Computed values

HfO₈Sn₂Zr [Pm] by r2SCAN meta-GGA -> average electron effective mass 0.50 m0
CsMnOsO6 [P-31m] by MS-PBEl -> total magnetic moment per atom 0.19 μB per atom
Co₃Ni₅ [Pmm2] by optB88-vdW -> total magnetic moment per atom 0.98 μB per atom
F₃In₂P₃Sc₂ [C2], +3% uniaxial strain along [010], other dimensions held by HSE06 hybrid DFT -> computed direct band gap 1.435 eV, strain-induced change in total energy 4.188 meV atom⁻¹, longitudinal stress in uniaxial tension (+) or compression (−) 2.450 GPa
MoNa₃O₄ [I4̄2m] by TM -> average electron effective mass 1.56 m0
ScRh [P4/mmm] by GGA-PBEsol -> arithmetic mean of the Voigt and Reuss shear moduli 60.86 GPa, aggregate Young's modulus Y (VRH) 161.3 GPa, Hill-averaged Poisson ratio 0.325, polycrystalline longitudinal elastic wave velocity v_l 5.563 km s⁻¹, speed of sound (shear waves, polycrystal) 2.831 km s⁻¹, θ_D from elastic constants 373.5 K [experiment: ScRh (CsCl type, Pm-3m): Debye temperature = 409 K (calorimetric, extrapolated to 0 K)]
C₂SeSnZr₄ [P6̄m2] by GGA-PBEsol -> formation energy per atom -1.11 eV atom⁻¹
Ag2CuF4 [Cmce], +0.5% biaxial strain in the (001) plane by RS-DDH -> total magnetic moment per atom 0.14 μB per atom
Al₃GaP₃Sb [R3m] by HISS+SOC -> softest optical mode frequency at q = 0 (negative if unstable) 103.8 cm^-1
C2H4N2O2 [P21/c], at 6 GPa by LAK -> directionally averaged hole effective mass (harmonic mean) 2.408 m0
F₆HfLiRb [P312] by GGA-PBEsol -> average electron effective mass 0.61 m0
Ca₂SrTe₃ [C2/c] by MACE-MPA-0 (machine-learned potential) -> bulk modulus K 34 GPa
cinnabar-type HgSe by PET-OMat-S+D3(BJ) (machine-learned potential) -> V/N 25.9 Å3/atom [experiment: HgSe (F-43m): volume = 28.07 Å³/atom (diffraction)]
Ag₃Al₄Ir₆Rh₃ [Cm], at 4 GPa by r²SCAN+SOC -> electronic DOS in a window of about ±0.4 eV centered on the Fermi energy 0.774 states/eV per atom
Fe₃Ni₄Pt [Pmmm], +1% uniaxial strain along [100] by WC -> computed energy band gap 0.00 eV
Al₃Ga₂InN₆ [Amm2] by PET-OMat-S (machine-learned potential) -> formation energy per atom -0.63 eV atom⁻¹
AgPd₄ [R3̄m], +2% uniaxial strain along [11-20] by PET-OMAD-S (machine-learned potential) -> V/N 15.0 Å3/atom
Ir2ZnAl [P42/mmc] by MACE-MPA-0 (machine-learned potential) -> arithmetic mean of the Voigt and Reuss shear moduli 110.4 GPa, aggregate Young's modulus Y (VRH) 285.8 GPa, maximum phonon frequency at Γ (simulation cell) 339.0 cm^-1, total-energy difference E − E(ordered Fm3̄m) 20.75 meV atom⁻¹, Hill-averaged Poisson ratio 0.294, polycrystalline longitudinal elastic wave velocity v_l 5.127 km s⁻¹
CoNiGeSi [Pm], +1% biaxial strain in the (001) plane by r2SCAN meta-GGA -> computed energy band gap 0.00 eV
AlCl₆Ni [C2/m] by rev-vdW-DF2 -> formation energy per atom -1.18 eV atom⁻¹
TiAl5TaCr2 [Cm] by PET-OMat-S (machine-learned potential) -> formation energy per atom -0.15 eV atom⁻¹
As₂Nb₃P₂Ta [Cm], +1.5% biaxial strain in the (001) plane by GGA-PBEsol -> strain-induced change in total energy 5.964 meV atom⁻¹, mean in-plane normal stress in the tension-positive convention 4.162 GPa
CdCu₂Se₂SiTe₂ [C2] by LAK -> directionally averaged hole effective mass (harmonic mean) 0.268 m0
PdTa [R3̄m] by LDA+SOC -> polycrystalline longitudinal elastic wave velocity v_l 4.640 km s⁻¹, speed of sound (shear waves, polycrystal) 2.214 km s⁻¹, θ_D from elastic constants 296.7 K